Computed values

We ran LDA on trigonal ScGe₂SbSe₅ (P3m1) and found that its lowest zone-center optical phonon frequency (negative if imaginary) is 35.20 cm^-1. When hexagonal TiTaAlC (P6₃mc) is calculated with PET-MAD-S 1.6 (machine-learned potential), the enthalpy of formation is -0.8 eV/atom. We ran PBEsol on rhombohedral Mo₆NiS₈ (R3̄) and found that its magnetic moment is 0.0 Bohr magnetons per atom. Experiment gives TaMn2 (P63/mmc) a = 4.852, c = 7.911 Å (MgZn2 type (C14)). When TaMn2 (P63/mmc) is calculated with PBEsol, the mass density is 12.71 g/cm³, the mean NN distance is 2.475 Å, the lattice parameter a is 4.747 Å, the lattice constant c is 7.791 Å and the average distance from the Ta site to its 16 nearest neighbors is 2.815 Å. We ran rev-vdW-DF2 on tetragonal CdSn₃O₄ (P4mm) (remark: doubtful: the cell is unstable against strain in DFT) and found that its C11 is 68.72 GPa, its C12 is 68.91 GPa, its C13 is 13.36 GPa, its C33 is 25.82 GPa and its C44 is -50.38 GPa. We ran PBEsol on rhombohedral TiTa₂NbC₄ (R3m) (ε_biax = -2% in the (0001) plane) and found that its near-Fermi-level density of states (DOS, window half-width ≈ 0.2 eV) is 0.300 states/eV per atom, its E_strained − E_unstrained is 17.78 meV atom⁻¹ and its mean biaxial stress (tension positive) is -13.53 GPa. When an ultrathin sheet of ReMoSe₄ is calculated with PBEsol, the enthalpy of formation is -0.4 eV/atom. When trigonal ordered ZnS₀.₅Se₀.₅ (P3m1) is calculated with LDA, the Hill-averaged shear modulus GH is 29.07 GPa, the Young's modulus (Voigt–Reuss–Hill average) is 77.42 GPa, the C11 is 117.4 GPa, the C12 is 60.47 GPa and the C13 is 48.22 GPa. Experimentally, NaVO2 (C2/m) has an ordered moment of 0.98 μB (powder, for V). When rhombohedral NaVO₂ (R3̄m) is calculated with PBEsol (remark: not the ground state), the highest spin moment of any atom is 1.785 Bohr magnetons. When trigonal ScIn₄GaN₆ (P3m1) (ε_biax = +1.5% in the (0001) plane) is calculated with LDA, the cell volume per atom is 14 A^3/atom. We ran GFN1-xTB (tight binding) on Sn2GeSi (P-4m2) (at 3 GPa) and found that its lowest zone-center optical phonon frequency (negative if imaginary) is -34.58 cm^-1. As measured, CdSnO3 (Pnma) has a band gap of 3.0 eV (powder). We ran r2SCAN on perovskite CdSnO₃ and found that its calculated smallest valence-to-conduction band gap at the same k-point is 1.560 eV. When rhombohedral Ti₄MoN₅ (R3̄m) (ε_biax = +2% in the (0001) plane) is calculated with PET-OMat-S (machine-learned potential), the E_strained − E_unstrained is 9.178 meV atom⁻¹ and the mean biaxial stress (tension positive) is 7.543 GPa. When PbSiBi2 (P3m1) is calculated with PBEsol, the enthalpy of formation is 0.3 eV/atom. When tetragonal IrAl₂ (I4/mmm) is calculated with MACE-MPA-0 (machine-learned potential), the enthalpy of formation is -0.7 eV/atom. When orthorhombic ordered HgS₀.₂₅Te₀.₅Se₀.₂₅ (Pmm2) is calculated with r2SCAN, the mass density is 7.668 g/cm³, the mean NN distance is 2.684 Å, the lattice parameter a is 4.482 Å, the b-axis lattice constant is 8.977 Å, the lattice constant c is 6.289 Å and the average distance from the Hg site to its 4 nearest neighbors is 2.742 Å. We ran PBE on orthorhombic ordered Si₀.₅Ge₀.₅C₇ (Imm2) (ε_biax = +3% in the (001) plane) (remark: doubtful) and found that its E_strained − E_unstrained is 27.76 meV atom⁻¹. We ran PBE on AuIn3 (P63/mmc) and found that its near-Fermi-level density of states (DOS, window half-width ≈ 0.2 eV) is 0.388 states/eV per atom. We ran r2SCAN on TiNbNi4Al2 (R-3m) (remark: doubtful: it includes the strain energy of another functional's geometry) and found that its enthalpy of formation is -0.5 eV/atom. We ran MACE-MPA-0 (machine-learned potential) on hexagonal TaNbCo₃Cu₃ (P6̄m2) (ε_biax = +1.2% in the (112̄0) plane) and found that its cell volume per atom is 13 A^3/atom. As measured, unstrained BN (hexagonal, AA' stacking, P63/mmc) has a highest zone-centre phonon of 1367 cm⁻¹ (infrared spectroscopy). We ran rev-vdW-DF2 on orthorhombic BN (Fmm2) (under uniaxial strain of -3% in the [010] direction) (remark: without LO-TO splitting) and found that its ω_max(Γ) is 1347 cm^-1. When rhombohedral ZnSnO₃ (R3m) is calculated with vdW-DF-C09, the cell volume per atom is 12 A^3/atom. Experiment gives unstrained BaTiO3 (Pm-3m) a band gap of 3.41 eV (thermal gap from high-temperature equilibrium conductivity (above 600 C), conductivity minimum vs PO2). We ran WC on cubic perovskite BaTiO₃ (at the lattice parameters of PbTiO₃) and found that its calculated smallest valence-to-conduction band gap at the same k-point is 1.893 eV. We ran r²SCAN+rVV10 on cubic perovskite PbZrO₃ (relaxed from Pm-3m) and found that its calculated bandgap energy is 2.8 eV. We ran PBEsol+D3 on triclinic SeS (P1) (P1 chemical order, 33% hetero-pairs) and found that its enthalpy of formation is -0.1 eV/atom. We ran GFN1-xTB (tight binding) on monoclinic SnSi₅Ge₆ (Cm) (+1% axial strain along [010] at fixed cross-section) (remark: doubtful: the gap is so narrow that the bands may be inverted) and found that its electron effective mass is 0.32 m_0. When AlBiFe2O6 (R3) is calculated with RPBE, the magnetic moment is 0.0 Bohr magnetons per atom. When Ag5Ti2F13 (C2/m) (+1.5% biaxial strain in the (001) plane) is calculated with LDA, the calculated smallest valence-to-conduction band gap at the same k-point is 1.679 eV. We ran PBE on rhombohedral PbFe₂SnO₆ (R3) (shear strain of +6.75% between the [11̄00] and [112̄0] directions) and found that its highest spin moment of any atom is 3.742 Bohr magnetons, its E_strained − E_unstrained is 10.24 meV atom⁻¹ and its shear stress component is 3.914 GPa. We ran PBEsol on trigonal Zn₆Se₅Te (P3m1) and found that its enthalpy of formation is -0.6 eV/atom. As measured, ScN (Fm-3m) has a bulk modulus of 221 GPa (powder, synchrotron XRD in a diamond anvil cell to 53.9 GPa). When rock-salt ScN (Fm-3m) is calculated with PET-MAD-S 1.6 (machine-learned potential), the bulk elastic modulus is 202 GPa. We ran PBE+D3(BJ) on TaSe2 (P63/mmc) and found that its enthalpy of formation is -0.8 eV/atom.